tetragonal AlKTe2 (I4/mcm), ε_biax = +1% in the (001) plane by GGA-PBEsol => calculated energy band gap 1.64 eV
Na2TaNbO6 (R3), +2% biaxial strain in the (0001) plane, other dimensions held by HSE06@PBE => calculated energy band gap 6.13 eV
trigonal Zn2MgO3 (P3m1), under an applied pressure of 2 GPa by HSE06@PBE => calculated energy band gap 3.00 eV; vs expt.: Zn2MgO3 (alloy, P63mc): band gap 3.99 eV (film, optical transmission)
cubic PtRu7 (Im-3m) by GGA-PBE => calculated energy band gap 0.00 eV
trigonal Ga2In2SSe3 (P3m1) by PBE+D3(BJ) => calculated energy band gap 0.44 eV
CuCo3 (Cmmm), on the lattice of IrCo3 by WC => calculated energy band gap 0.00 eV
trigonal AlInSb2 (P3m1) by GW (G₀W₀@LDA) => calculated energy band gap 0.86 eV
tetragonal In2CH2 (I-4m2), same cell size and shape as Y2CH2 by PBE0 => calculated energy band gap 2.10 eV
orthorhombic Ge2ZrTiO6 (Amm2) by HSE => calculated energy band gap 2.56 eV
TaMo2C3 (P-6m2) by GGA-PBE => calculated energy band gap 0.00 eV
monoclinic TiHfSe4 (P2_1/m) by HSE03 => calculated energy band gap 0.94 eV
hexagonal NbTaN2 (P-6m2), applied [1-100]–[0001] shear of +5.4% by r²SCAN => calculated energy band gap 0.00 eV
antifluorite Rb2S (Fm-3m) by GW (G₀W₀@PBE) => calculated energy band gap 3.66 eV
rhombohedral Al2Ga3P5 (R3m) by HSE => calculated energy band gap 2.20 eV
InGaS2 (P-6m2), on the lattice of InGaSe2 by rSCAN => calculated energy band gap 0.88 eV
orthorhombic Sb2TiAlO6 (Pmm2), same cell size and shape as Sb2TiFeO6 by GGA-PBEsol => calculated energy band gap 0.00 eV
tetragonal IrZr2 (I4/mcm), ε_biax = +0.5% in the (001) plane by WC => calculated energy band gap 0.00 eV; vs expt.: unstrained IrZr2 (I4/mcm): band gap 0 eV (a metal, no gap)
rhombohedral V3MnLi2O8 (R3m), under an applied pressure of 8 GPa by mBJ => calculated energy band gap 0.40 eV
tetragonal LaCuOTe (P4/nmm) by GGA-PBEsol => calculated energy band gap 1.09 eV; vs expt.: band gap 2.3 eV (ZrCuSiAs type)
SiGe (P-6m2), -0.8% biaxial strain in the (0001) plane by PBE0 => calculated energy band gap 1.54 eV; vs expt.: Si0.5Ge0.5 (alloy, amorphous): optical gap 1.45 eV (film, hydrogenated a-Si,Ge:H, about 50 at.% Ge, glow discharge, Tauc plot)
monoclinic Pd2Co3Si10 (C2/m) by GGA-PBE => calculated energy band gap 0.00 eV
trigonal AlPtCo (P3m1), same cell size and shape as CoPtNi by WC => calculated energy band gap 0.00 eV
SnSeS (P1) by GW (G₀W₀@PBE) => calculated energy band gap 1.25 eV; vs expt.: SnSeS (alloy, P-3m1): band gap 1.59 eV (nanostructure, diffuse reflectance)
2H-WSe2 (P6_3/mmc), ε_biax = +1.6% in the (0001) plane by DFT-LDA => calculated energy band gap 0.80 eV; vs expt.: unstrained WSe2 (P63/mmc): band gap 1.2 eV (indirect)
orthorhombic HfMgH3 (Cmcm) by GGA-PBE => calculated energy band gap 0.00 eV
MgSnAs2 (R3m), -1.5% uniaxial strain along [0001] by GGA-PBEsol => calculated energy band gap 0.00 eV
rhombohedral In2SeS (R3m), -1.5% [0001] uniaxial strain by r2SCAN+D3(BJ) => calculated energy band gap 0.75 eV
orthorhombic MoW (Cmmm), under an applied pressure of 6 GPa by GGA-PBE => calculated energy band gap 0.00 eV
monoclinic Sn2OF2 (C2/m), -0.75% [001] uniaxial strain by rev-vdW-DF2 (remark: doubtful: the k-points may have missed a band edge, or a crossing of bands) => calculated energy band gap 2.47 eV
NaYbTe2 (R-3m) by GGA-PBE (remark: 4f levels left out) => calculated energy band gap 1.26 eV
rhombohedral ReSTe (R3m), under an applied pressure of 1.5 GPa by PBE+D3(BJ) => calculated energy band gap 0.00 eV
tetragonal TiBaO3 by DFT-LDA => calculated energy band gap 1.78 eV; vs expt.: band gap 3.3 eV (tetragonal)